MgHg4SeTe4 (Imm2) | HSE06 | calculated band gap 0.32 eV
MoW3 (Cmmm, no. 65) | PBEsol+SOC | calculated band gap 0.00 eV
Mg2SSe (R-3m, no. 166), -2% biaxial strain in the (0001) plane | PBEsol | calculated band gap 1.82 eV
GaAlBaB2O7 (R3, no. 146), +2.4% uniaxial strain along [11-20], other dimensions held | rMGGAC | calculated band gap 5.26 eV
AlIn2YN4 (Pm, no. 6) | HSE06 | calculated band gap 1.86 eV
SnPbS2 (Amm2, no. 38) | DD-r2SCANH | calculated band gap 1.03 eV [measured: SnPbS2 (Pnma): optical gap = 1.05 eV]
AlGa4As3Sb2 (R3m, no. 160) | HSE06 | calculated band gap 0.39 eV
RhNb (P4/mmm, no. 123), -0.8% biaxial strain in the (100) plane | BEEF-vdW | calculated band gap 0.00 eV [measured: unstrained RhNb (L1_0, P4/mmm): band gap = 0 eV (a metal, no gap)]
Al3Ga4N5P2 (Cm, no. 8) | r2SCAN | calculated band gap 0.00 eV
ZnAu4La (F-43m, no. 216) | PBEsol | calculated band gap 0.00 eV
MgZn4HgO6 (C2) | sX-LDA | calculated band gap 1.73 eV
antiperovskite Sc3AlC (Pm-3m) | rSCAN | calculated band gap 0.00 eV
SnCdCu2S2Te2 (C2, no. 5) | PBEsol (remark: doubtful: the gap is so narrow that the bands may be crossed or inverted) | calculated band gap 0.05 eV
Cd4SSe3 (Cm, no. 8) | evGW0@r2SCAN | calculated band gap 1.76 eV
Ga3N2As (P3m1, no. 156), +2% biaxial strain in the (10-10) plane, other dimensions held | AM05 | calculated band gap 0.00 eV
AlBNP (Pmc21), +2% biaxial strain in the (001) plane | HSE06 | calculated band gap 1.41 eV
Cd3Hg3S2Se4 (P3m1) | B3LYP | calculated band gap 0.77 eV
Ti3IrCuIn3 (P-6) | r2SCAN | calculated band gap 0.00 eV
LiCrO2 (P2/c) | HSE06 | calculated band gap 4.51 eV
ZnCd5S6 (P3m1, no. 156) | GLLB-SC | calculated band gap 2.35 eV
Ga3PdMg2 (Pmm2, no. 25) | HSE06 | calculated band gap 0.00 eV
Zn2HgSSe2 (Imm2, no. 44) | r2SCAN+D4+SOC | calculated band gap 0.86 eV
In2ZnSiN4 (I-42m, no. 121) | evGW0@PBEsol | calculated band gap 2.09 eV
Pb3Hg2Se5 (R3m) | GW (G0W0@r2SCAN) | calculated band gap 0.94 eV
Mg3GeSe4 (I-42m, no. 121) | HISS | calculated band gap 1.90 eV
CuAgLi (P3m1, no. 156) | LDA | calculated band gap 0.00 eV
RbClF6 (R-3m) | r2SCAN0 | calculated band gap 5.39 eV
MgPbC4N4S4 (I-4) | PBEsol | calculated band gap 2.11 eV
A15 AuTa3, +1% uniaxial strain along [001], other dimensions held | r2SCAN | calculated band gap 0.00 eV [measured: unstrained AuTa3 (A15, Pm-3n): band gap = 0 eV (a metal, no gap)]
Cu2HOCl (P4mm, no. 99) | evGW0@r2SCAN | calculated band gap 1.60 eV
CB4Cl6O (R3m) | RS-DDH | calculated band gap 7.00 eV
NbGdO4 (I41/amd, no. 141) | HSE06 | calculated band gap 5.67 eV [measured: NbGdO4 (monoclinic fergusonite, C2/c): band gap = 4.93 eV (powder, UV-vis diffuse reflectance)]